Calculated properties

According to SCAN+rVV10, CaCdO2 in P3121 has a formation energy of -2.13 eV/atom.

At the r2SCAN level, Hf$_2$CS in R-3m shows a formation energy of -1.44 eV/atom.

According to PET-OMAD-S (machine-learned potential), MgHgS2 in Pmmn has a formation energy of -0.73 eV/atom.

At the r2SCAN level, Ir$_2$InSn in P4/mmm shows a formation energy of -0.06 eV/atom.

According to PBEsol, Ta3N5 in Cmcm has a formation energy of -1.15 eV/atom. As measured, it has a formation enthalpy of -849.8 kJ/mol, or -1.101 eV/atom (powder, high-temperature oxide melt drop solution calorimetry).

According to HSE06, BaIrRhC$_2$ in I-4m2 has a formation energy of 0.06 eV/atom.

At the PET-OMat-S (machine-learned potential) level, Ga4N2PAs in P3m1 shows a formation energy of -0.16 eV/atom.

At the r2SCAN level, Ga4N2AsSb in Pmm2 shows a formation energy of -0.05 eV/atom.

At the r2SCAN+D3(BJ) level, Ge2STe2Se in Cm shows a formation energy of -0.15 eV/atom.

At the MS-PBEl level, Rh5Pd in P4/mmm shows a formation energy of 0.03 eV/atom.

According to vdW-DF3-opt2, In$_6$N$_2$P$_2$SbAs in P1 (remark: doubtful: it includes the strain energy of another functional's geometry) has a formation energy of -0.02 eV/atom.

At the MACE-MPA-0 (machine-learned potential) level, PbAl$_2$O$_4$ in P6$_3$22 shows a formation energy of -2.58 eV/atom.

At the LDA level, Ag$_2$InBO$_4$ in I-4 (remark: doubtful: it includes the strain energy of another functional's geometry) shows a formation energy of -1.41 eV/atom.

At the optB88-vdW level, TiCo$_4$Ag$_3$ in I4/mmm (remark: doubtful: it includes the strain energy of another functional's geometry) shows a formation energy of 0.26 eV/atom.

At the WC level, Rb$_2$As$_2$Cl$_3$F$_5$ in P1 (remark: doubtful: it includes the strain energy of another functional's geometry) shows a formation energy of -1.92 eV/atom.

At the MS-B86bl level, MgBiS$_2$Br in C2/m shows a formation energy of -0.87 eV/atom.

According to SevenNet-0 (machine-learned potential), ordered K$_{1.5}$Na$_{0.5}$Se in P-4m2 has a formation energy of -1.09 eV/atom.

At the LDA level, Co$_2$Si in P-62m (remark: doubtful: it includes the strain energy of another functional's geometry) shows a formation energy of -0.42 eV/atom. In the lab, Co2Si (Pnma) shows a formation enthalpy of -27.6 kcal/mol (298 K, listed as formation energy).

At the r2SCAN level, CuAlGe in F-43m shows a formation energy of 0.06 eV/atom.

At the MS2 level, VRh3Ga2 in P4/mmm (remark: doubtful: it includes the strain energy of another functional's geometry) shows a formation energy of -0.64 eV/atom.

At the PBEsol level, Mg$_2$RuIn$_2$Ga in C2/m shows a formation energy of -0.09 eV/atom.

At the SCAN+rVV10 level, Fr3CsAt4 in Im-3m shows a formation energy of -1.72 eV/atom.

According to HSE06, Pb$_3$GeO in Imma has a formation energy of -0.11 eV/atom.

At the PBEsol level, CaMg$_2$AsP in P3m1 (superlattice with 3/3 periodicity) shows a formation energy of -0.95 eV/atom.